rev-vdW-DF2 run on NbMo3Se3Te5 (space group P3m1) finished: atomic volume = 23.7 Å^3/atom
PET-OMat-S (machine-learned potential) run on Ba7Sb3N2 (space group I4/mmm), at 4.5 GPa finished: atomic volume = 32.8 Å^3/atom
CHGNet 0.3.0 (machine-learned potential) run on Zr2Ti2CN3 (space group R3m) finished: atomic volume = 11.1 Å^3/atom
r2SCAN-L run on sodium lanthanum indium selenide Na2LaInSe4 (space group P2/m) finished: atomic volume = 26.2 Å^3/atom
PET-OMat-S (machine-learned potential) run on ZnAlGaSe2Te2 (space group C2) finished: atomic volume = 28.4 Å^3/atom
DFT-PBEsol run on strontium calcium platinum antimonide SrCaPt4Sb4 (space group P4mm) finished: atomic volume = 22.6 Å^3/atom
DFT-r2SCAN run on nickel zinc gallium nitride Ni4ZnGaN2 (space group P-6m2) finished: atomic volume = 10.5 Å^3/atom
DFT-r2SCAN run on K4CuAgSbBi (space group Cm), +0.5% uniaxial strain along [001] finished: atomic volume = 34.2 Å^3/atom
PET-OMat-S (machine-learned potential) run on scandium indium aluminum nitride ScInAl2N4 (space group P3m1), -3% uniaxial strain along [0001] finished: atomic volume = 12.8 Å^3/atom
SCAN+rVV10 run on tantalum niobium telluride TaNbTe4 (space group R3m) finished: atomic volume = 26.4 Å^3/atom
DFT-r2SCAN run on cubic BaNbO3, at 2 GPa finished: atomic volume = 13.6 Å^3/atom; vs lab value: BaNbO3 (Pm-3m) at ambient pressure: volume 13.18 Å³/atom (diffraction)
DFT-PBEsol run on intermetallic Pt3Mg7 (space group Im-3m) finished: atomic volume = 19.6 Å^3/atom
SevenNet-0 (machine-learned potential) run on intermetallic La6Co2Ni (space group P-31m) (remark: doubtful: it relaxed to a cell whose proportions differ from the given one's by over 8%) finished: atomic volume = 30.8 Å^3/atom
DFT-PBEsol run on intermetallic NbPd (space group P4/nmm) finished: atomic volume = 16.2 Å^3/atom
DFT-r2SCAN run on intermetallic Ni2Au3CuSn6 (space group P-31c) finished: atomic volume = 19.9 Å^3/atom
DFT-PBEsol run on InAl3As2P2 (space group P3m1), -0.5% uniaxial strain along [11-20] finished: atomic volume = 22.8 Å^3/atom